Q: What does DFT-r2SCAN give for TiSn₂S₃Se₃ [No. 156] (remark: doubtful: it includes the strain energy of another functional's geometry)?
A: The heat of formation is -0.75 eV atom⁻¹.

Q: What does DFT-PBEsol give for MoGeSi [No. 107]?
A: The elastic stiffness constant C33 is 433.0 GPa and the elastic stiffness constant C44 is 182.0 GPa.

Task: estimate the PET-OMAD-S (machine-learned potential) result for a neutral As-on-In antisite (site 1 of 6) in In3PAsSb [Pm] (24-atom cell, from the pure elements).
Answer: formation enthalpy 1.17 eV

Task: estimate the DFT-PBE result for a substitutional Zn impurity at the Ga site (site 2 of 4) in InGa₄PAs₄ [No. 8] (8.33% Zn).
Answer: calculated gap between the highest occupied and lowest unoccupied levels 0.000 eV

Measurements on GaSe (P-6m2) find an ionisation energy of 5.4 eV (ultraviolet photoemission in ultrahigh vacuum).
Q: What does PBE+D4 give for a sheet of gamma-GaSe (3 layers)?
A: The ionization energy is 5.31 eV.

Task: estimate the PBEsol+D3(BJ) result for the (001) surface of orthorhombic SrSnO3 [Pnma] (5.8 Å film).
Answer: electron affinity 3.34 eV

Q: What does DFT-r2SCAN give for TiCu6Ni [Pmm2]?
A: The DOS near E_F (about ±0.4 eV) is 0.645 states/eV per atom.

Q: What does DFT-PBEsol give for the (100) face of orthorhombic TaNi₃ (8.5 Å film)?
A: The work function Φ is 4.70 eV.

Task: estimate the DFT-PBE result for the (001) surface of TaW2 [Fmmm] (20.2 Å film).
Answer: DOS near E_F (about ±0.2 eV) 0.548 states/eV per atom

Task: estimate the DFT-r2SCAN result for the (001) face of β-SbO₂ (11.7 Å film).
Answer: work function Φ 6.62 eV

Q: What does DFT-HSE06 give for the (110) face of SrCaPBr [No. 123] (6.1 Å film)?
A: The calculated minimum vertical band gap is 1.731 eV.

Task: estimate the DFT-r2SCAN result for the (110) face of Ta-Mo-Co compound Ta₃MoCo₂ [No. 42] (8.5 Å film).
Answer: calculated electronic band gap 0.00 eV

Q: What does PET-OMat-S (machine-learned potential) give for Hf₂ZrSi₃N₈ [No. 1]?
A: The heat of formation is -1.19 eV atom⁻¹.

Q: What does MACE-MPA-0+D3(BJ) (machine-learned potential) give for a neutral Mo vacancy (next to 3 S and 3 Te) in Mo₂S₂SeTe [No. 156] (24-atom cell, from the pure elements)?
A: The formation enthalpy is 3.01 eV.

Task: estimate the PET-MAD-S 1.6 (machine-learned potential) result for a neutral Ir vacancy in Li₂IrOsO₆ (lithium iridium osmium oxide) [No. 148] (40-atom cell, from the pure elements).
Answer: formation enthalpy 1.73 eV

Q: What does HSE06@PBE give for K₂NaCl₃ (potassium sodium chloride) [No. 164]?
A: The calculated minimum vertical band gap is 6.248 eV.

Q: What does DFT-r2SCAN give for the (100) face of Ga₃AsSb₂ [No. 119] (8.5 Å film)?
A: The ionization energy is 4.77 eV.

Q: What does PET-OMat-S (machine-learned potential) give for a neutral Ta vacancy in TaNbN₂ (tantalum niobium nitride) [No. 164] (under +1.2% of biaxial strain in the (0001) plane, 32-atom cell, from the pure elements)?
A: The formation enthalpy is 0.92 eV.

Task: estimate the DFT-PBE result for a neutral Ga vacancy (next to 1 As and 3 Sb) in In₂Ga₂AsSb₃ [No. 160] (32-atom cell, from the pure elements).
Answer: formation enthalpy 2.35 eV

In the lab, FePt (P4/mmm) shows a formation enthalpy of -45.9 kJ/mol (give or take 0.02).
Q: What does WC give for fct FePt (remark: doubtful: it includes the strain energy of another functional's geometry)?
A: The heat of formation is -0.23 eV atom⁻¹.

Task: estimate the DFT-PBE result for the (010) face of LiBC₅ [No. 38] (11.5 Å film).
Answer: average nearest-neighbor distance 1.529 Å, z_max − z_min of the slab's atomic positions 10.26 Å and shortest interatomic distance 1.252 Å

Task: estimate the DFT-PBE result for rutile VO2 [P42/mnm].
Answer: DOS near E_F (about ±0.4 eV) 0.731 states/eV per atom

Task: estimate the DFT-PBE result for the Ti-Ta-Mo compound TiTaMo₄ [No. 38].
Answer: DOS near E_F (about ±0.4 eV) 0.717 states/eV per atom

Task: estimate the DFT-PBE result for MgZnCd8Se10 [Pm].
Answer: heat of formation -0.68 eV atom⁻¹

Task: estimate the DFT-PBEsol result for Hg₂Mg₄Se₃Te₃ [No. 156].
Answer: a-axis length 4.427 Å and unit-cell parameter c 21.35 Å

In experiments on bulk LiGaSe2 (Pna21), the band gap is 3.13 eV (295 K, optical transmittance).
Q: What does MS2 give for the (112̄0) face of LiGaSe₂ (lithium gallium selenide) [No. 160] (10.1 Å film)?
A: The calculated minimum vertical band gap is 1.416 eV.

Q: What does DFT-PBEsol give for the (100) face of CeNi₂Ge₂ (cerium nickel germanide) [No. 139] (8.2 Å film)?
A: The net spin moment is 0.10 μB per atom.

Task: estimate the DFT-PBEsol result for a substitutional N impurity at the O site (site 3 of 3) in Mg₄ZnO₅ (magnesium zinc oxide) [No. 166] (1 in 20).
Answer: a-axis length 2.987 Å, unit-cell parameter c 36.66 Å, mean dopant–neighbour distance over the 6 closest atoms 2.111 Å and volume change per atom 0.332 %

Q: What does DFT-r2SCAN give for neutral interstitial N in YGaAl₄N₆ (yttrium gallium aluminum nitride) [No. 8] (36-atom cell)?
A: The calculated maximum gap around the Fermi energy is 0.977 eV and the calculated gap between the highest occupied and lowest unoccupied levels is 0.382 eV.

Task: estimate the WC result for HfWO₅ (hafnium tungsten oxide) [No. 26] (remark: doubtful: it includes the strain energy of another functional's geometry).
Answer: heat of formation -2.65 eV atom⁻¹

Task: estimate the DFT-PBEsol result for AlGaNP [No. 156].
Answer: elastic stiffness constant C44 48.39 GPa

Task: estimate the DFT-r2SCAN result for GeSiSO₃ [No. 1].
Answer: electron effective mass 0.52 m0